Computed values

PBEsol+DMFT run on tetragonal RbMnSb (P4/nmm, no. 129), on the lattice of RbMnBi finished: max. long-lived d moment (PM state) = 3.929 μ_B, max. instantaneous d moment = 4.009 μ_B
SevenNet-0 (machine-learned potential) run on orthorhombic Co6Fe3Al2In (Immm, no. 71), -0.75% uniaxial strain along [100] finished: strain energy = 0.322 meV atom⁻¹, uniaxial stress (+ tensile, − compressive) = -1.151 GPa
r2SCAN meta-GGA run on triclinic Co3RuNi4Si4 (P-1, no. 2), +2% biaxial strain in the (100) plane, other dimensions held finished: average distance from each atom to its closest neighbor = 2.306 Å, minimum first-shell distance around Si = 2.261 Å, longest Si–X distance (X = first-shell neighbor) = 2.906 Å
HSE06 hybrid DFT run on monoclinic Zr4NiPtGe2Si2 (Cm, no. 8) finished: volume per atom = 16.8 Å3/atom
r2SCAN meta-GGA run on ramsdellite TiO2 (Pnma, no. 62), -2.4% uniaxial strain along [001] (remark: doubtful: the cell may not be fully relaxed) finished: volume per atom = 11.3 Å3/atom [measured: unstrained TiO2 (Pnma): volume = 11.43 Å³/atom (diffraction)]
TM run on Sn2SiGe2 (R3m) (remark: doubtful: it includes the strain energy of another functional's geometry) finished: enthalpy of formation = 0.12 eV per atom
SCAN run on cubic SrScO3 (Pm-3m, no. 221) finished: average DOS within approximately ±0.2 eV of the Fermi level = 0.949 states/eV per atom
MS-PBEl run on Zr2RuPt3Si4 (P-4m2), at 5 GPa finished: average DOS within approximately ±0.2 eV of the Fermi level = 0.335 states/eV per atom
r2SCAN meta-GGA run on trigonal GaAlNSb (P3m1, no. 156) finished: unit-cell parameter a = 3.691 Å, cell parameter along the c axis = 6.473 Å, ρ_calc = 5.056 g/cc, average distance from each atom to its closest neighbor = 2.118 Å
DFT (PBEsol) run on rhombohedral Hf3TiFe8 (R3m, no. 160), +1.5% biaxial strain in the (10-10) plane (remark: doubtful) finished: theoretical band gap = 0.00 eV
r2SCAN meta-GGA run on Ba2MnZn2As2O2 (I4/mmm), spins ferromagnetic finished: total magnetic moment per atom = 0.54 Bohr magnetons per atom
PBEsol+DMFT run on orthorhombic Mn2Al3Ga3 (Cmm2, no. 35) finished: max. long-lived d moment (PM state) = 1.821 μ_B, max. instantaneous d moment = 2.483 μ_B